{"formula": "LiBa3PtO6", "sg": "R-3c", "xc": "r²SCAN", "plasma frequency [eV]": 0.88, "Fermi-surface rms average of vF [×10⁵ m/s]": 0.83, "ρλ [×10⁻¹⁶ Ω m²]": 59.4, "smallest principal plasma frequency [eV]": 0.64, "maximum Drude plasma frequency [eV]": 1.22, "ρλ along the most favorable axis [×10⁻¹⁶ Ω m²]": 33.7}
{"formula": "LaMg3Cu", "sg": "P21/m", "xc": "r²SCAN", "plasma frequency [eV]": 3.05, "Fermi-surface rms average of vF [×10⁵ m/s]": 4.06, "ρλ [×10⁻¹⁶ Ω m²]": 23.1, "smallest principal plasma frequency [eV]": 2.65, "maximum Drude plasma frequency [eV]": 3.27, "ρλ along the most favorable axis [×10⁻¹⁶ Ω m²]": 20.8}
{"formula": "LaY2Sb3", "sg": "Immm", "xc": "r2SCAN+rVV10", "plasma frequency [eV]": 1.78, "Fermi-surface rms average of vF [×10⁵ m/s]": 6.04, "ρλ [×10⁻¹⁶ Ω m²]": 95.6, "smallest principal plasma frequency [eV]": 1.77, "maximum Drude plasma frequency [eV]": 1.80, "ρλ along the most favorable axis [×10⁻¹⁶ Ω m²]": 93.3}
{"formula": "CaIr3Ga4", "sg": "P4/mmm", "xc": "r²SCAN", "plasma frequency [eV]": 4.56, "Fermi-surface rms average of vF [×10⁵ m/s]": 5.68, "ρλ [×10⁻¹⁶ Ω m²]": 14.5, "smallest principal plasma frequency [eV]": 4.17, "maximum Drude plasma frequency [eV]": 4.74, "ρλ along the most favorable axis [×10⁻¹⁶ Ω m²]": 13.2}
{"formula": "Ti2CrCo", "sg": "P4/mmm, no. 123", "xc": "r²SCAN", "plasma frequency [eV]": 4.79, "Fermi-surface rms average of vF [×10⁵ m/s]": 3.78, "ρλ [×10⁻¹⁶ Ω m²]": 8.99, "smallest principal plasma frequency [eV]": 4.63, "maximum Drude plasma frequency [eV]": 5.10, "ρλ along the most favorable axis [×10⁻¹⁶ Ω m²]": 8.04}
{"formula": "rock salt tantalum(IV) carbide", "xc": "r²SCAN", "plasma frequency [eV]": 8.48, "Fermi-surface rms average of vF [×10⁵ m/s]": 10.1, "ρλ [×10⁻¹⁶ Ω m²]": 6.96, "lab value": "plasma energy 7.9 eV (fit to optical phase data)"}
{"formula": "Ag4AuIn", "sg": "C2/m, no. 12", "xc": "r²SCAN", "plasma frequency [eV]": 7.93, "Fermi-surface rms average of vF [×10⁵ m/s]": 12.6, "ρλ [×10⁻¹⁶ Ω m²]": 10.2, "smallest principal plasma frequency [eV]": 7.75, "maximum Drude plasma frequency [eV]": 8.17, "ρλ along the most favorable axis [×10⁻¹⁶ Ω m²]": 9.94}
{"formula": "Sc4RuGa3", "sg": "P4/mmm, no. 123", "xc": "r²SCAN", "plasma frequency [eV]": 3.34, "Fermi-surface rms average of vF [×10⁵ m/s]": 4.82, "ρλ [×10⁻¹⁶ Ω m²]": 24.1, "smallest principal plasma frequency [eV]": 3.15, "maximum Drude plasma frequency [eV]": 3.43, "ρλ along the most favorable axis [×10⁻¹⁶ Ω m²]": 22.6}
{"formula": "LaY2Ni4In2", "sg": "C2/m, no. 12", "xc": "r²SCAN", "plasma frequency [eV]": 3.00, "Fermi-surface rms average of vF [×10⁵ m/s]": 3.10, "ρλ [×10⁻¹⁶ Ω m²]": 19.1, "smallest principal plasma frequency [eV]": 2.27, "maximum Drude plasma frequency [eV]": 3.90, "ρλ along the most favorable axis [×10⁻¹⁶ Ω m²]": 12.7}
{"formula": "NbV5Ru4", "sg": "P4/mmm", "xc": "r²SCAN", "plasma frequency [eV]": 3.53, "Fermi-surface rms average of vF [×10⁵ m/s]": 2.78, "ρλ [×10⁻¹⁶ Ω m²]": 12.3, "smallest principal plasma frequency [eV]": 1.69, "maximum Drude plasma frequency [eV]": 4.16, "ρλ along the most favorable axis [×10⁻¹⁶ Ω m²]": 8.83}
{"formula": "Ba2CuZn3Ge4", "sg": "P-4m2, no. 115", "xc": "r²SCAN", "plasma frequency [eV]": 3.78, "Fermi-surface rms average of vF [×10⁵ m/s]": 6.45, "ρλ [×10⁻¹⁶ Ω m²]": 23.9, "smallest principal plasma frequency [eV]": 3.00, "maximum Drude plasma frequency [eV]": 4.12, "ρλ along the most favorable axis [×10⁻¹⁶ Ω m²]": 19.9}
{"formula": "Sr2AgGa4Ge3", "sg": "P-4m2", "xc": "r²SCAN", "plasma frequency [eV]": 4.27, "Fermi-surface rms average of vF [×10⁵ m/s]": 7.03, "ρλ [×10⁻¹⁶ Ω m²]": 21.6, "smallest principal plasma frequency [eV]": 1.40, "maximum Drude plasma frequency [eV]": 5.14, "ρλ along the most favorable axis [×10⁻¹⁶ Ω m²]": 15.4}